DFT results

Within a calculation of effective masses (r2SCAN on HSE06's structure, without spin-orbit coupling), cubic CdO2 (Pa-3) is found to have a depth of the highest opposite-spin valence state below the valence band maximum of 0.00 eV and a mean m* of the heavier charge carrier (r²SCAN) of 2.83 mₑ.
Within DFT-r2SCAN, SrPtIn (Pnma, #62) is found to have a mean atomic volume of 24.5 Å³ per atom.
ilmenite NaSbO3 (R-3) was studied in DFT-HSE06, where its computed bandgap equals 4.75 eV. In the lab, it shows a band gap of 3.6 eV (ilmenite).
Within DFT-r2SCAN, Rh2AgH2 (I4/mmm, #139) (remark: the magnetic order is undecided) is found to have a max. atomic moment of 0.43 Bohr magnetons, a saturation magnetic polarisation Js of 0.24 T, an unsigned degree of spin polarisation at EF of 42 % and a ferromagnetic stabilization energy relative to the lowest competing magnetic order of 0.4 meV per magnetic atom.
LaZn3N3 (P63/m, #176) was studied in DFT-HSE06, where its formation enthalpy equals -0.41 eV/atom.
Within DFT-HSE06, ordered In0.25Ga0.75Te0.25Se0.75 (R3m, #160) is found to have a computed bandgap of 1.45 eV.
Within DFT-r2SCAN, Ca3PbN (Pnma, #62) is found to have a mean atomic volume of 24.6 Å³ per atom.
Within r2SCAN+rVV10, YP12I3 (P-1, #2) is found to have a density ρ of 3.40 g/cm3, a decomposition energy (negative if stable) of 26 meV atom⁻¹ and a cohesion energy of 3.58 eV/atom.
delafossite copper scandium oxide (R-3m, #166) (temperature: 300, bands: hse06, carriers: holes, doping: 19) was studied in strained cells' levels (r2SCAN, without spin-orbit coupling), where its valence-band deformation potential equals 0.7 eV.
PbInBr3 (Cmcm) was studied in DFT-r2SCAN, where its magnetic moment per atom equals 0.00 μB/atom.
MnAgAs (P4/nmm) was studied in r2SCAN+rVV10, where its mh* along the heaviest direction equals 1.29 mₑ, its splitting between the top two valence bands at the VBM equals 0.00 eV, its minimum energy separation to the next conduction band for states near the CBM equals 1.13 eV and its minimum VB1–VB2 splitting over states near the VBM equals 0.00 eV.
BaCa2PN (Cc, #9) was studied in DFT-HSE06, where its computed min. direct gap equals 1.91 eV.
Li2PtH2 (Immm) was studied in DFT-PBEsol, where its electrical resistivity at 300 K equals 6.0 μΩ·cm.
AcAsS (Pnma, #62) was studied in r2SCAN+D4, where its formation enthalpy equals -1.90 eV/atom.
Within Boltzmann equation in PET-OMat, on a structure that the potential relaxed and DFT didn't, BaCd2P2 (P-3m1) (temperature: 300) is found to have a κC/(κP + κC) at room temperature (phonon BTE, ML potential) of 2 %, a MLIP-BTE ratio of four-phonon to total scattering for heat-conducting modes at room temperature of 21 % and a phonon mean-free-path at a normalised accumulated thermal conductivity of 0.5 at room temperature (Peierls–Boltzmann equation, ML interatomic potential) of 31.2 nm.
Within DFT (LDA), Hf3Ni3Sb4 (I-43d, #220) (compare: mixture) is found to have a volume in the local-density approximation of 17.63 Å³ per atom and an E_form calculated within the LDA of -0.646 eV/atom.
Within DFT-r2SCAN, zirconium tritelluride (P21/m, #11) is found to have a mean atomic volume of 30.8 Å³ per atom. In experiments on it, the volume is 28.95 Å³/atom (293 K, diffraction).
Sr3B2Se6 (R-3c, #167) was studied in r2SCAN+rVV10, where its formation enthalpy equals -1.34 eV/atom.
Within a calculation of effective masses (r2SCAN on HSE06's structure, without spin-orbit coupling), CuZnGeSi2As5 (P1) is found to have a hole effective mass in the lightest direction of 0.12 mₑ, a mh* along the heaviest direction of 1.57 mₑ, a splitting between the top two valence bands at the VBM of 0.22 eV, a minimum energy separation to the next conduction band for states near the CBM of 0.84 eV, a minimum VB1–VB2 splitting over states near the VBM of 0.17 eV and a mean m* of the heavier charge carrier (r²SCAN) of 0.26 mₑ.
Within r2SCAN+rVV10, double perovskite cesium sodium iron chloride is found to have a max. atomic moment of 4.00 Bohr magnetons, a saturation magnetic polarisation Js of 0.00 T and a ferromagnetic stabilization energy relative to the lowest competing magnetic order of -7 meV per magnetic atom. In experiments on it, the ordered moment is 3.4 μB (for Fe, 1.5 K, neutron powder diffraction).
URu2B2C (I4/mmm) was studied in DFT-r2SCAN, where its mean atomic volume equals 12.3 Å³ per atom.
Within DFT-HSE06, CuCdGeSi2As5 (P1, #1) is found to have a formation enthalpy of -0.11 eV/atom.
Within r2SCAN+rVV10, GaMoO4 (C2/m, #12) (remark: without LO-TO splitting) is found to have a top zone-centre optical mode of 854 cm⁻¹.
Within DFT-r2SCAN, TiCoGa (P-62m, #189) is found to have a formation enthalpy of -0.47 eV/atom.
Within DFT-r2SCAN, NiCuAl2Si2 (R-3m, #166) is found to have a computed bandgap of 0.00 eV.
ordered Ga0.5Al0.5ICl (Fmm2, #42) was studied in DFT-r2SCAN, where its mean atomic volume equals 36.5 Å³ per atom.
Na3YIn2O6 (C2/m) (temperature: 300, carriers: electrons, doping: 19) was studied in r2SCAN's bands with HSE06's correction to the gap (with spin-orbit coupling), where its computed SOC-corrected band gap equals 4.06 eV.
Within DD-r2SCANH with spin-orbit coupling, LiAsP2O7 (P-1, #2) is found to have a smallest vertical gap relative to the band gap Eg, both from DD-r2SCANH of 0.00 eV.
TlF (Pmmn) was studied in r2SCAN+rVV10, where its formation enthalpy equals -1.87 eV/atom. When TlF (rhomb, Pbcm) is measured, the formation enthalpy is -325.5 kJ/mol (298 K).
Within DFT-r2SCAN, potassium hexaboride (Pm-3m, #221) is found to have a density ρ of 2.32 g/cm3, a decomposition energy (negative if stable) of -8 meV atom⁻¹, a cohesion energy of 5.49 eV/atom and a DOS at the Fermi level of 0.16 per eV per atom. When it is measured, the density is 2.28 g/cm³ (cubic).
Within r2SCAN+rVV10, barium hydroxychloride (P63mc, #186) is found to have a decomposition energy (negative if stable) of 34 meV atom⁻¹.
Within DFT-r2SCAN, Li4TiGeO6 (C2/c, #15) is found to have a computed bandgap of 3.65 eV.